First-principles data

Task: estimate the LAK result for KSb5S8 (Pc, monoclinic) (remark: it relaxed far from the starting structure).
Answer: cell parameter a 8.488 Å, lattice parameter b 20.327 Å, lattice parameter c 12.557 Å and lattice angle β 131.24 deg

Q: What does rVV10 give for CuSO4·5H2O (P-1, triclinic)?
A: The spin moment at the Cu site is 0.70 Bohr magnetons.

Q: What does optB86b-vdW give for strontium boride (SrB6) (Pm-3m, cubic)?
A: The cell parameter a is 4.187 Å.
Experimentally, it has a = 4.198 Å (CaB6 type, 300 K, X-ray diffraction).

Task: estimate the B3LYP result for spinel cadmium selenochromite.
Answer: net magnetic moment μ 0.9 Bohr magnetons per atom
When it is measured, the saturation moment per atom is 0.8443 μB (single crystal, 4.5 K, dc saturation magnetization at 60 kOe).

Task: estimate the revTPSS result for theta-copper dialuminide.
Answer: atomic volume 14 Å3/atom
Measurements on it find a volume of 14.96 Å³/atom (diffraction).

Q: What does HSE06+D3 give for zinc-blende boron monophosphide (F-43m, cubic)?
A: The calculated min. direct gap is 4.40 eV.
As measured, BP (F-43m) has a smallest direct gap of 4.25 eV (film, photo- and electroreflectance).

Task: estimate the LAK result for chalcopyrite silver aluminium diselenide (I-42d, tetragonal).
Answer: atomic volume 26 Å3/atom
Experimentally, it has a volume of 23.83 Å³/atom (diffraction).

Q: What does PBEsol+DMFT at 600 K, paramagnetic give for Mn3Ta2O8 (I41/a, tetragonal) (structure from r2SCAN with a Hubbard U correction)?
A: The calculated bandgap is 3.4 eV.

Q: What does r2SCAN give for Td-tungsten(IV) telluride?
A: The net magnetic moment μ is 0.0 Bohr magnetons per atom.

Q: What does optB86b-vdW give for CdI2-type magnesium diiodide?
A: The calculated min. direct gap is 3.63 eV.

Task: estimate the vdW-DF2 result for BIBO (BIBO).
Answer: calculated bandgap 3.6 eV
Measurements on BiB3O6 (C2) find a band gap of 4.55 eV (single crystal).

Task: estimate the optB88-vdW result for NdAlGe (I41md, tetragonal).
Answer: longitudinal sound speed c_l 4.93 km/s, v_T 2.93 km/s and T_Debye 341 K